DFT results

Within r²SCAN, monoclinic tin arsenide (SnAs) (C2/m) is found to have a computed smallest valence-to-conduction band separation at the same k-point of 0.35 eV.
hexagonal VOs7 (P-6m2) was studied in r²SCAN (remark: the magnetic order is undecided), where its net magnetization equals 0.00 μB per atom.
Within r²SCAN, a (103)-oriented tetragonal BaPd2Al2 surface (I4/mmm) is found to have a surface energy σ of 0.78 J/m2.
As measured, LiBr (Fm-3m) has a volume of 20.81 Å³/atom (diffraction). Within r²SCAN, wurtzite lithium bromide is found to have an atomic volume of 25.0 Å³/atom.